First-principles data

| crystal | space group | system | functional | remark | result | experimental value |
|---|---|---|---|---|---|---|
| GeSi4C | Imm2, #44 | - | SevenNet-0 (machine-learned potential) | doubtful: it relaxed to a cell whose proportions differ from the given one's by over 8% | formation energy from the elements 0.19 eV per atom | - |
| MoCrCN | P-6m2, #187 | neutral Mo vacancy (VMo), periodic cell with 32 atoms | PBEsol | - | mean density of states in a window of roughly ±0.4 eV centred on EF 0.378 states/eV per atom | - |
| Zn2SrBaGe2 | P-6m2, #187 | neutral Ba vacancy (VBa), 24-atom supercell, referenced to the pure elements | WC | doubtful: it includes the strain energy of another functional's geometry | E_form 3.26 eV | - |
| CdI2-type platinum dioxide | - | - | PBE+D3(BJ) | - | computed band gap 1.31 eV | PtO2 (P-3m1): band gap 1.3 eV (film, optical) |
| alpha-germanium selenide | - | nanosheet, 3 ML | LDA | - | electron affinity (EA) 3.92 eV | GeSe (Pnma): electron affinity 4.27 eV (ionisation energy less the band gap) |
| Zn4SiGe3N8 | P1 | - | LDA | doubtful: it includes the strain energy of another functional's geometry | formation energy from the elements -0.72 eV per atom | - |
| Sc2InN3 | I4/mmm | (110) surface, 4.5 Å film | PBEsol | - | VBM depth below vacuum 4.06 eV | - |
| GaBSb2 | R3m, #160 | neutral Sb vacancy (VSb) (next to 3 B and 1 Ga), 28-atom supercell, referenced to the pure elements | PBEsol | - | E_form 0.60 eV | - |
| 2H-aluminum phosphide(11-20) slab | - | 7.7 Å slab | r2SCAN+D3(BJ) | doubtful: it includes the strain energy of another functional's geometry | surface energy σ 1.08 J m⁻² | - |
| Mg4CdS5 | Cm, #8 | neutral Mg vacancy (VMg) (site 2 of 4), periodic cell with 30 atoms | r²SCAN | - | total spin magnetic moment of the cell 1.974 μ_B; largest local spin magnetic moment μ_spin 0.291 μ_B | - |
| Hg2STe(11-20) slab | R3m, #160 | 8.8 Å slab | PBEsol | - | electron affinity (EA) 4.51 eV | - |
| AlRbGeO4 | P6_3, #173 | - | MACE-MPA-0 (machine-learned potential) | - | K0 58 GPa | - |